Calculated properties

Within DFT (LDA), GeSi4C5 (R3m) (at 6 GPa) is found to have a DOS within ~0.2 eV of EF of 0.158 states/eV per atom.
Within DFT (r2SCAN), HgFeO2 (Fddd) is found to have a maximum local spin moment of 3.720 μ_B.
Within DFT (r2SCAN), a sheet of HfSnSiGeTe8 (remark: doubtful) is found to have an electron affinity (EA) of 4.69 eV.
Within DFT-PBEsol, AuCu3Sn4 (C2/m) (-1.5% biaxial strain in the (001) plane) (remark: doubtful) is found to have a (001) out-of-plane strain of 1.342 %.
CaSrSn2O6 (Fm-3m) was studied in rigid-ion Morse (force field) (remark: without LO-TO splitting), where its highest-frequency Γ mode without LO–TO splitting equals 911 cm^-1.
MoWO6 (P4mm) (-3.6% uniaxial strain along [110]) was studied in GLLB-SC (remark: doubtful: the cells may differ in a second way, such as a distortion that only some of them made, so their differences needn't come from the stated change), where its theoretical bandgap energy equals 1.57 eV.
Within DFT-PBEsol, δ-ZrH2 (Fm-3m) is found to have an E_f of -0.66 eV per atom. When ZrH2 (I4/mmm) is measured, the formation enthalpy is -40.5 kcal/mol, or -0.585 eV/atom (298 K, decomposition pressures).
Within DFT-PBEsol, ScTaGa2As2 (F222) is found to have a theoretical bandgap energy of 0.00 eV.
Within DFT (r2SCAN), Ni4SiGe3 (Pm) (+3% biaxial strain in the (100) plane) is found to have a theoretical bandgap energy of 0.00 eV.
Rb2MnTe2 (Ibam) was studied in DFT-PBE, where its ρ equals 3.923 g/cm^3, its mean nearest-neighbour distance equals 3.152 angstrom, its unit cell dimension a equals 7.712 angstrom, its unit-cell edge length b equals 14.79 angstrom, its lattice parameter c equals 7.138 angstrom and its average distance from the Te site to its 2 nearest neighbors equals 2.763 angstrom. As measured, Rb2MnTe2 (Ibam) has a = 7.667, b = 14.571, c = 6.996 Å (diffraction, on the paper's own axes).
CuAu-type NaBi was studied in optB88-vdW (remark: without LO-TO splitting), where its highest-frequency Γ mode without LO–TO splitting equals 165 cm^-1.
A sheet of HgAu2SiS4 was studied in HSE06@PBE, where its theoretical direct band gap equals 1.944 eV.
MgV7O12 (P1) was studied in DFT (r2SCAN), where its net spin moment equals 0.15 Bohr magnetons per atom.
Within DFT (LDA), Rb3Sb2Cl9 (P321) (on the lattice of Cs3Sb2Cl9) is found to have a hole conductivity effective mass (directional harmonic mean) of 0.892 m_0.
Ti2SiGe (Pmmm) was studied in DFT (r2SCAN), where its average Fermi velocity equals 4.096 10⁵ m/s.
Within DFT-PBEsol, Li4NbO4 (I4/m) (at 8 GPa) is found to have a unit cell dimension a of 7.417 angstrom, a lattice parameter c of 3.168 angstrom, a ρ of 3.519 g/cm^3, a mean nearest-neighbour distance of 1.857 angstrom, a minimum first-shell distance around O of 1.849 angstrom and a longest O bond length in the first coordination shell of 2.013 angstrom.
Within DFT-PBEsol, InGa2As2Sb (I-4m2) (+1.2% shear strain between [110] and [001]) (remark: without LO-TO splitting) is found to have a highest-frequency Γ mode without LO–TO splitting of 238 cm^-1.
TiNbO4 (Imm2) was studied in SevenNet-l3i5 (machine-learned potential), where its lowest optical phonon frequency at Γ (imaginary shown as negative) equals 89.29 cm^-1.
Within SevenNet-0 (machine-learned potential), HfZr3O8 (P-4m2) (+0.75% biaxial strain in the (001) plane) is found to have an average volume per atom of 11.8 Å3/atom.
Within PBE0@PBE, Ga2AlP3 (P3m1) (-1% biaxial strain in the (11-20) plane) is found to have a theoretical direct band gap of 3.335 eV.
zinc-blende MnN (F-43m) (+2% biaxial strain in the (110) plane) was studied in PET-OMat-S (machine-learned potential), where its E(ε) − E(0) equals 5.768 meV/atom and its mean biaxial stress (tension positive) equals 4.839 GPa.
Within DFT-PBEsol, Cu2InGaO4 (P-3m1) (+1.5% uniaxial strain along [0001], other dimensions held) is found to have an E(ε) − E(0) of 3.268 meV/atom and an applied uniaxial stress (σ > 0 for tension) of 5.953 GPa.
Within EAM (force field), FePdNiPt (P4/mmm) is found to have an average volume per atom of 13.0 Å3/atom.
GaSn (Pm-3m) was studied in WC, where its DOS within ~0.2 eV of EF equals 0.479 states/eV per atom and its average Fermi velocity equals 13.60 10⁵ m/s.
BiInO3 (R-3) was studied in revPBE, where its average volume per atom equals 15.7 Å3/atom. When BiInO3 (Pna21) is measured, the volume is 13.99 Å³/atom (diffraction).
Within MACE-MPA-0 (machine-learned potential), CdAl2SnO6 (P-6m2) is found to have an E_f of -1.74 eV per atom.
Within DFT-PBEsol, Mg2CdZnO4 (C2/m) is found to have a bulk elastic modulus of 158 GPa.
A sheet of ScFeCl6 was studied in PW91, where its net spin moment equals 0.62 Bohr magnetons per atom.
Within hybrid DFT (HSE06), PbSn2Se3 (P-3m1) is found to have a theoretical bandgap energy of 0.15 eV.
Within DFT-PBE, SnGeSiO6 (P2) is found to have an average electron effective mass of 0.49 m_0.
V4W4SnSi3 (P-43m) was studied in DFT (r2SCAN), where its average volume per atom equals 17.9 Å3/atom.
Ni2InSb (P2_1) was studied in DFT-PBE, where its E_f equals -0.01 eV per atom.